DFT results

compound, symmetry, case, functional, remark, average volume per atom [Å^3/atom], experiment
rock-salt SnAs, Fm-3m, -, PET-OMat-S (machine-learned potential), -, 24.3, -
Ba2TiNbO6, P4/mmm, -, DFT-PBE, -, 13.6, -
WMo2C3, P-6m2, under uniaxial strain of +1% in the [1-100] direction, PET-MAD-S 1.6 (machine-learned potential), -, 10.5, -
Sr4NiV2O10, I4/mmm, -, PBE+U, -, 12.7, -
CsAuC2N2, R-3, -, DFT-PBEsol, -, 28.4, -
cubic CsPbBr3, -, at p = 0.5 GPa, PET-OMat-S (machine-learned potential), -, 42.2, CsPbBr3 (Pm-3m) at ambient pressure: volume = 40.45 Å³/atom (diffraction)
Na5CoO4, Pmn2_1, -, PBE+U, -, 13.9, Na5CoO4 (Pbca): volume = 14.00 Å³/atom (diffraction)
Fe2GeN4, Fd-3m, -, DFT-PBEsol, -, 9.1, -
rock-salt LaTe, Fm-3m, -, DFT-PBEsol, -, 32.6, volume = 33.32 Å³/atom (diffraction)
PbSrSn2O6, P4/mmm, -, DFT-PBE, -, 13.9, -
Hg4GeS6, Cc, -0.75% isotropic strain within the (001) plane, DFT-PBE, -, 25.1, -
Li2BiSbO6, P4/m, at p = 9 GPa, PET-MAD-S 1.6 (machine-learned potential), -, 11.3, -
Ge3PbC4, P3m1, -, GFN1-xTB (tight binding), doubtful: it relaxed to a cell whose proportions differ from the given one's by over 8%, 17.7, -
Nb2SSe2Te, P3m1, -, vdW-DF-C09, -, 22.4, -
TiSiO4, C2, -, DFT-PBEsol, -, 20.6, -
beta-HGaO2, Pmn2_1, -, DFT-PBEsol, -, 7.8, "HGaO2 (Pnma): volume = 8.22 Å³/atom (293 K, diffraction)"
Zn4ZrSb2As2, P4/mmm, +1.5% isotropic strain within the (001) plane, DFT-PBE, -, 23.4, -
BaBe3O4, P-62c, -, DFT-PBEsol, -, 10.8, -
HfZrO4, Pc, +3% biaxial strain in the (001) plane, PET-OMat-S+D3(BJ) (machine-learned potential), -, 12.0, -
Pb4S2SeTe, P2/m, -1.5% isotropic strain within the (001) plane, optB88-vdW, -, 29.7, -
InAlO3, P6_3/mmc, -, PET-MAD-S 1.6 (machine-learned potential), -, 10.9, -
Hf2Ti2VN5, R-3m, -, LAK, -, 10.4, -
SrCuOF, P4/nmm, -, SevenNet-0 (machine-learned potential), -, 14.1, -
GaAlO3, Cm, +2% isotropic strain within the (100) plane, SevenNet-l3i5 (machine-learned potential), -, 10.5, -
KLiNb2O6, R32, at p = 6 GPa, SevenNet-0 (machine-learned potential), -, 12.0, -
Ti2Si3C5, P3m1, at 2 GPa, DFT-PBE, -, 11.5, -
La2FeScO6, R-3, -, DFT-PBE, "doubtful: the run may have ended in a false, metastable or unconverged electronic or spin state", 12.3, -
TaAl5, P6_322, -, MACE-MPA-0 (machine-learned potential), -, 15.7, -
Ag2CdGeSe4, I-42m, -, DFT-PBE, -, 27.3, -
1T-PtSe2, -, at p = 2 GPa, DFT (LDA), -, 18.8, PtSe2 (P-3m1) at ambient pressure: volume = 20.18 Å³/atom (diffraction)
wurtzite CdS, P6_3mc, -, DFT-PBEsol, -, 24.8, volume = 25.12 Å³/atom (diffraction)
IrPb, P6/mmm, -, DFT-r2SCAN, -, 21.5, IrPb (P63/mmc): volume = 19.21 Å³/atom (diffraction)